First-principles data

LaScTaNbO8 [Cm] / hybrid DFT (HSE06) / computed bandgap 4.6 eV
β-Sn(100) surface [I41/amd, tetragonal], 8.7 Å film / optB86b-vdW / computed bandgap 0.0 eV; vs experimental value: bulk Sn (I41/amd): band gap 0 eV (a metal, no gap)
Y2ScAlO6, film with its surfaces parallel to the (11-20) planes, about 8 Å thick / HSEsol / computed bandgap 5.2 eV
ordered GaSe0.5S0.5, isolated sheet / DFT (LDA) / computed bandgap 1.9 eV
GeTe, film with its surfaces parallel to the (11-20) planes, about 8 Å thick, with Pb for the outermost Ge / LDA (VWN) / computed bandgap 0.5 eV
orthorhombic ordered Sn0.5Ge0.5O2 [Cmmm, orthorhombic] / hybrid DFT (HSE06) / computed bandgap 3.2 eV
zinc-blende AlP(110) surface [F-43m, cubic], 9.7 Å film / hybrid DFT (HSE06) / computed bandgap 1.7 eV; vs experimental value: bulk AlP (zincblende, F-43m): band gap 2.45 eV (298 K, indirect)
tetragonal Zr2HfGeO8 [I-4, tetragonal] / HSE06@PBE / computed bandgap 6.3 eV
Nb2WCN2 [P3m1] / DFT (r2SCAN) / computed bandgap 0.0 eV
hexagonal WSi2(11-20) surface, 9.9 Å film / HSEsol / computed bandgap 0.0 eV; vs experimental value: WSi2 (hexagonal, P6222): band gap 0.4 eV (film, thermal gap from intrinsic region above 800 K, metastable phase, sheet resistivity vs temperature)
Al2GaNP2 [P3m1], (11-20) surface, 3.6 Å film / HSE03 / computed bandgap 2.4 eV
tetragonal HfO2(101) surface [P42/nmc, tetragonal], 11.9 Å film / hybrid DFT (HSE06) / computed bandgap 5.9 eV; vs experimental value: bulk HfO2 (phase not stated): band gap 6.0 eV